Q: What does DFT-r2SCAN give for Cl substituting for Se (site 1 of 2) in Pb2SeTe (P4/mmm) (1 in 6)?
A: The theoretical widest DOS gap near the Fermi level E_F is 0.474 eV and the theoretical E_gap (HOMO-LUMO) is 0.000 eV.
In the lab, undoped PbSe0.5Te0.5 (alloy, Fm-3m) shows a band gap of 0.3 eV (300 K, optical gap).

Q: What does DFT-PBEsol give for a (10-10) film of CrRh2 (about 12 Å thick, with Pt for the outermost Rh)?
A: The mean NN distance is 2.504 angstrom, the thickness between the outermost atoms is 10.62 angstrom and the nearest-neighbour distance from a substitution site to the rest of the slab is 2.551 angstrom.